Simulation summary

Compound  Symmetry  Functional  Bulk modulus B [GPa]  experiment
Ba₄Fe₃Se₁₀  #14  r2SCAN+rVV10  41  -
K₂O₄Zn₃  #15  r2SCAN  60  -
kotulskite (palladium monotelluride)  -  r2SCAN  105  -
BeCuGaSe₃  #8  r2SCAN  72  -
CuLaP  #194  r2SCAN  102  -
Co₃Ni₂Pt₃  #71  r2SCAN  215  -
AuIr₅Y₆  #71  r2SCAN  131  -
IrPd3Zn4  P4/mmm  r2SCAN  176  -
CoNb₃O₂₄P₆  #1  r2SCAN+U  66  -
O₁₂Sr₃Ta₄  #204  r2SCAN  193  -
Fe₂Si₂Th  #139  r2SCAN  126  -
NbRu₃Sc₂  #65  r2SCAN  184  -
As₄Cl₂Cu₂S₃  #11  r2SCAN+rVV10  25  -
BFe₂O₄  #14  r2SCAN+U  155  -
NiWO4  P21/c  r2SCAN+U  190  NiWO4 (monoclinic wolframite, P2/c): bulk modulus 137 GPa (powder, high-pressure synchrotron XRD)
AsSbSr₂Zn  #36  r2SCAN+rVV10  40  -